DFT-PBEsol run on tetragonal HgP6Sn3Zn2 (space group #115), Va(Sn)^0 (site 2 of 2), 24-atom cell finished: largest local spin magnetic moment μ_spin = 0.000 μB
DFT (r2SCAN) run on tetragonal BaO3Zr (space group #140), N(O) (6-fold site), 8.33% N (remark: doubtful) finished: largest local spin magnetic moment μ_spin = 0.566 μB
DFT (r2SCAN) run on Cl2Co, 2D sheet finished: largest local spin magnetic moment μ_spin = 2.606 μB
WC+U run on Na2MnCl4 (space group Pbam) finished: largest local spin magnetic moment μ_spin = 4.661 μB
DFT (LDA) run on Ga3Al2P4As (space group Imm2), neutral Ga vacancy (next to 1 As and 3 P), 30-atom cell finished: largest local spin magnetic moment μ_spin = 0.116 μB
DFT-PBEsol run on MnCr2S4 (space group Fd-3m) finished: largest local spin magnetic moment μ_spin = 3.881 μB [lab value: ordered moment = 4.7 μB (powder, for Mn, 4.2 K, neutron diffraction)]
DFT-PBEsol run on monoclinic Ge3N8Si3 (space group #5), Va(Ge)^0 (site 2 of 2), 28-atom cell (remark: doubtful) finished: largest local spin magnetic moment μ_spin = 0.459 μB
rev-vdW-DF2 run on monoclinic Br4CoNi (space group #10), 2D sheet, 2 layers finished: largest local spin magnetic moment μ_spin = 2.373 μB
HSE03 run on rhombohedral Br2Ni (space group #166), 2D sheet, 2 layers finished: largest local spin magnetic moment μ_spin = 1.586 μB
PBE+D2 run on rhombohedral BrClNi (space group #160) finished: largest local spin magnetic moment μ_spin = 1.429 μB
DFT-PBEsol run on InGaSSe, As substituting for S in a sheet, 1 in 9 finished: largest local spin magnetic moment μ_spin = 0.172 μB
DFT (LDA) run on orthorhombic BrCrS (space group #59) finished: largest local spin magnetic moment μ_spin = 2.712 μB [lab value: ordered moment = 3.09 μB (orthorhombic FeOCl-type, for Cr, 1.8 K, neutron powder diffraction)]
optB88-vdW run on CuZnO2, (110) film, about 8 Å thick ({110} on the underlying tetragonal axes), with Pb for the outermost Cu (remark: doubtful: the run may have ended in a false, metastable or unconverged electronic or spin state) finished: largest local spin magnetic moment μ_spin = 0.001 μB
DFT-PBEsol run on B1 ClK, Te(Cl), 1 in 16 (remark: doubtful) finished: largest local spin magnetic moment μ_spin = 0.347 μB
PBE+D3(BJ) run on Li2GaAlTe4 (space group I-4), neutral Al vacancy, 32-atom cell finished: largest local spin magnetic moment μ_spin = 0.469 μB
DFT-PBE run on tetragonal ErLiO2(001) (space group #141), 7.8 Å film finished: largest local spin magnetic moment μ_spin = 2.896 μB
DFT-PBE run on rhombohedral AlF6Ga (space group #148), F(i)^0, 32-atom cell finished: largest local spin magnetic moment μ_spin = 0.676 μB
DFT (r2SCAN) run on MgInAlO4 (space group R3m), Hg substituting for Al, 1 in 4 finished: largest local spin magnetic moment μ_spin = 0.216 μB
DFT (r2SCAN) run on tetragonal LuNbO8Si2 (space group #119), Ga(Si) (site 1 of 2), 1 in 6 finished: largest local spin magnetic moment μ_spin = 0.153 μB
DFT-PBEsol run on rhombohedral Bi2FeLaO6 (space group #146) finished: largest local spin magnetic moment μ_spin = 3.691 μB
hybrid DFT (HSE06) run on monoclinic HfO4V(001) (space group #4), 9.9 Å film finished: largest local spin magnetic moment μ_spin = 0.844 μB
hybrid DFT (HSE06) run on MnCl3 (space group P3212), sheet, 1 layer (remark: not the ground state) finished: largest local spin magnetic moment μ_spin = 3.711 μB
r²SCAN+D3(BJ)-ATM run on tetragonal IrK4O4(100) (space group #87), 15.6 Å film finished: largest local spin magnetic moment μ_spin = 1.165 μB
DFT (r2SCAN) run on rhombohedral NiO (space group #166) finished: largest local spin magnetic moment μ_spin = 1.572 μB [lab value: ordered moment = 2 μB (rhombohedral, for Ni, neutron diffraction)]